## ordered Hf0.5Ti0.5S2 (space group C2/c)
r2SCAN+rVV10 results
remark: without LO-TO splitting
highest Γ-point phonon frequency: 347 1/cm

## Ba3Lu4O9 (space group R32), +5.4% shear strain between [11-20] and [1-100]
PBEsol results
remark: without LO-TO splitting
highest Γ-point phonon frequency: 679 1/cm

## anti-CdCl2-type diyttrium carbide, (0001)-plane biaxial strain: +0.8%
PET-OMAD-S (machine-learned potential) results
remark: without LO-TO splitting
highest Γ-point phonon frequency: 400 1/cm

## β-krypton difluoride (space group P4_2/mnm), at 1 GPa
BEEF-vdW results
remark: without LO-TO splitting
highest Γ-point phonon frequency: 502 1/cm

## RhPtAl2 (space group Cmmm)
HSEsol results
remark: without LO-TO splitting
highest Γ-point phonon frequency: 352 1/cm

## M'-type gadolinium tantalate, +2% equibiaxial strain in (001), other strain components zero
PET-OMat-S (machine-learned potential) results
remark: without LO-TO splitting
highest Γ-point phonon frequency: 757 1/cm

## ordered Hg0.125Zn0.875S0.75Te0.25 (space group P3m1), (0001)-plane biaxial strain: +2%
r2SCAN results
remark: without LO-TO splitting
highest Γ-point phonon frequency: 331 1/cm

## Pt2B (space group Pnnm)
PBEsol results
remark: without LO-TO splitting
highest Γ-point phonon frequency: 604 1/cm

## ordered Cd0.6Zn0.4Se0.4Te0.6 (space group R3m)
PET-OMat-S (machine-learned potential) results
remark: without LO-TO splitting
highest Γ-point phonon frequency: 205 1/cm

## Bi4 P2 S3 (space group P-3m1)
r2SCAN+D3(BJ) results
remark: without LO-TO splitting
highest Γ-point phonon frequency: 277 1/cm

## Y2ScAu3O6 (space group C2/m)
PBEsol results
remark: without LO-TO splitting
highest Γ-point phonon frequency: 661 1/cm

## BiNbO4 (bismuth niobate) (space group C2/c), +2% equibiaxial strain in (001), other strain components zero
HSE06 results
remark: without LO-TO splitting
highest Γ-point phonon frequency: 779 1/cm
measured: unstrained BiNbO4 (Pnna): highest zone-centre phonon = 894 cm⁻¹ (powder, Raman scattering at room temperature)

## ordered In0.25Al0.75P0.75Sb0.25 (space group P3m1), fixed GaAl3P3Sb cell
HSE06 results
remark: without LO-TO splitting
highest Γ-point phonon frequency: 486 1/cm

## Al2 F4 V1 (space group I4/mmm)
MACE-MPA-0 (machine-learned potential) results
remark: without LO-TO splitting
highest Γ-point phonon frequency: 579 1/cm

## ordered As2Se1.5Te1.5 (space group Cm), -3% equibiaxial strain in (100), other strain components zero
r2SCAN+D3(BJ) results
remark: without LO-TO splitting
highest Γ-point phonon frequency: 245 1/cm

## rock-salt lead(II) selenide (space group Fm-3m), under uniaxial strain of -2.4% in the [111] direction
PBEsol results
remark: without LO-TO splitting
highest Γ-point phonon frequency: 62 1/cm
measured: unstrained PbSe (Fm-3m): zone-centre TO phonon = 5.4 meV (far-infrared reflection)